DFT results

r2SCAN+D3(BJ) run on δ-GaSe, [11-20] axis strained uniaxially by +1% (remark: without LO-TO splitting) finished: ω_max(Γ) = 309 cm-1 [observed: unstrained GaSe (ε, P-6m2): highest zone-centre phonon = 308.6 cm⁻¹ (298 K, A1' mode, Raman)]
HSE06 run on intermetallic EuAg₅ (No. 216) (remark: without LO-TO splitting) finished: ω_max(Γ) = 207 cm-1
HSE06 run on lanthanum palladium copper germanide (La₂PdCuGe₂) (No. 187), [1-100] axis strained uniaxially by +0.8% (remark: without LO-TO splitting) finished: ω_max(Γ) = 218 cm-1
HSE06+D3 run on H₅NBr₂ (No. 44), at 6 GPa (remark: without LO-TO splitting) finished: ω_max(Γ) = 3294 cm-1
PBEsol run on Nb3W (Pm-3n), +3.38% shear strain between [001] and [110] (remark: without LO-TO splitting) finished: ω_max(Γ) = 259 cm-1
PET-OMat-S (machine-learned potential) run on intermetallic BaCaZnCd (No. 216) (remark: without LO-TO splitting) finished: ω_max(Γ) = 128 cm-1
PBEsol run on intermetallic TiPt₂ (No. 63) (remark: without LO-TO splitting) finished: ω_max(Γ) = 248 cm-1
PET-MAD-S 1.6+D3(BJ) (machine-learned potential) run on AsSeCl (No. 156), at 1 GPa (remark: without LO-TO splitting) finished: ω_max(Γ) = 283 cm-1
r2SCAN run on strontium aluminum oxide (SrAl₂O₄) (No. 62), at 2.5 GPa (remark: without LO-TO splitting) finished: ω_max(Γ) = 784 cm-1
HSE06 run on intermetallic Ti₄RhPd (No. 123), -2% equibiaxial strain in (001) (remark: without LO-TO splitting) finished: ω_max(Γ) = 344 cm-1
PET-OMat-S (machine-learned potential) run on intermetallic Ir₂RhNi (No. 119) (remark: without LO-TO splitting) finished: ω_max(Γ) = 223 cm-1
PBEsol run on Gd3RbTl2S6 (C2/m) (remark: without LO-TO splitting) finished: ω_max(Γ) = 261 cm-1
r2SCAN run on intermetallic CoNi₂Ga₃ (No. 123) (remark: without LO-TO splitting) finished: ω_max(Γ) = 239 cm-1
LDA run on cesium mercury bromide (Cs₂HgBr) (No. 63) (remark: without LO-TO splitting) finished: ω_max(Γ) = 94 cm-1
HSE06+D3(BJ) run on tin oxide (Sn₂O₃) (No. 12) (remark: without LO-TO splitting) finished: ω_max(Γ) = 701 cm-1
PBEsol run on cadmium copper silicide (CdCuSi) (No. 216) (remark: without LO-TO splitting) finished: ω_max(Γ) = 267 cm-1
PBEsol run on chalcopyrite CuInS₂ (No. 122), +3% (001) biaxial strain, out-of-plane dimension fixed (remark: without LO-TO splitting) finished: ω_max(Γ) = 288 cm-1 [observed: unstrained CuInS2 (I-42d): highest zone-centre phonon = 328 cm⁻¹ (infrared spectroscopy)]
PBEsol run on ordered InAs₀.₈Sb₀.₂ (No. 160), [11-20] axis strained uniaxially by +1.5% (remark: without LO-TO splitting) finished: ω_max(Γ) = 214 cm-1
PET-OMat-S (machine-learned potential) run on intermetallic Ba₂Ag (No. 140) (remark: without LO-TO splitting) finished: ω_max(Γ) = 73 cm-1
PBEsol run on intermetallic Hf₂TiMnAl₃ (No. 183), [11-20] axis strained uniaxially by -1% (remark: without LO-TO splitting) finished: ω_max(Γ) = 513 cm-1
r2SCAN run on scandium tin phosphide (Sc₂SnP) (No. 63), using the Sc₂GaP cell parameters (remark: without LO-TO splitting) finished: ω_max(Γ) = 406 cm-1
HSE06 run on AgCuCdSiTe₄ (No. 82), +2% (110) biaxial strain, out-of-plane dimension fixed (remark: without LO-TO splitting) finished: ω_max(Γ) = 348 cm-1
PBEsol run on intermetallic RuRh₂Pd (No. 123) (remark: without LO-TO splitting) finished: ω_max(Γ) = 249 cm-1
HSE06 run on KIn2ClBr2 (I4/mmm) (remark: without LO-TO splitting) finished: ω_max(Γ) = 130 cm-1